Computed values

Q: What does DFT-r2SCAN give for a (001)-oriented surface of Hg₂Rh₄Mg₅ (No. 139)?
A: The work function is 4.37 eV.

Task: estimate the DFT-HSE06 result for CaBPO5 (P3121).
Answer: calculated direct band gap 7.38 eV

Task: estimate the r²SCAN+rVV10 result for Li2NiZnAs2 (P-4m2).
Answer: volumetric mass density 5.11 g/cc, cohesive energy per atom 3.10 eV atom⁻¹ and DOS at the Fermi level 0.383 per eV per atom

Q: What does DFT-r2SCAN give for bunsenite (NiO)?
A: The mean atomic volume is 9.0 Å³ per atom.
In the lab, it shows a volume of 9.12 Å³/atom (diffraction).

Q: What does DFT-r2SCAN give for a (100)-oriented surface of AlLaSrSiO₆ (No. 216) (remark: may be polar)?
A: The surface energy per unit area is 1.72 J m⁻².

Q: What does DFT-r2SCAN give for Y₂TiAs₄F₃₀ (No. 2)?
A: The volumetric mass density is 3.51 g/cc, the energy above the convex hull of competing phases is 2 meV per atom and the cohesive energy per atom is 4.28 eV atom⁻¹.

Q: What does DFT-r2SCAN give for the (10-11) surface of Ta10Ge6Si (P-31m)?
A: The surface energy per unit area is 1.96 J m⁻².

Q: What does r²SCAN+U give for a neutral V_O center in HfCoLa₂O₆ (No. 14)?
A: The total magnetic moment change ΔM upon vacancy formation is 0.00 μ_B.